Simulation summary

When trigonal Cu3Ag4Co in P3m1 (+0.75% biaxial strain in the (10-10) plane) is calculated with DFT-r2SCAN, the length of lattice vector c is 17.91 Å, the D_calc is 9.656 g/cm3, the average nearest-neighbor distance is 2.675 Å, the minimum first-shell coordination distance d_min of Co is 2.736 Å, the longest center-to-vertex distance in the Co coordination polyhedron is 2.770 Å and the (10-10) out-of-plane strain is -0.881 %.

When tetragonal K2TeBrCl5 in I4mm (+1.2% uniaxial strain along [100]) is calculated with DFT-r2SCAN, the length of lattice vector c is 10.35 Å, the D_calc is 2.809 g/cm3, the average nearest-neighbor distance is 2.797 Å, the minimum first-shell coordination distance d_min of Br is 2.691 Å, the longest center-to-vertex distance in the Br coordination polyhedron is 2.691 Å and the average Poisson strain is -0.327 %.

When MnMo7 in P4/mmm (-0.8% biaxial strain in the (100) plane) is calculated with DFT-PBEsol, the length of lattice vector c is 6.125 Å, the D_calc is 10.27 g/cm3, the average nearest-neighbor distance is 2.655 Å, the minimum first-shell coordination distance d_min of Mn is 2.651 Å, the longest center-to-vertex distance in the Mn coordination polyhedron is 2.680 Å and the (100) out-of-plane strain is 0.732 %.

When rhombohedral Nb2CS2 in R-3m (+1.6% uniaxial strain along [11-20]) is calculated with r2SCAN+D3(BJ), the length of lattice vector c is 25.33 Å, the D_calc is 5.472 g/cm3, the average nearest-neighbor distance is 2.330 Å, the minimum first-shell coordination distance d_min of Nb is 2.226 Å, the longest center-to-vertex distance in the Nb coordination polyhedron is 2.489 Å and the average Poisson strain is -0.408 %. When unstrained Nb2CS2 (R-3m) is measured, a = 3.274, c = 25.465 Å (diffraction).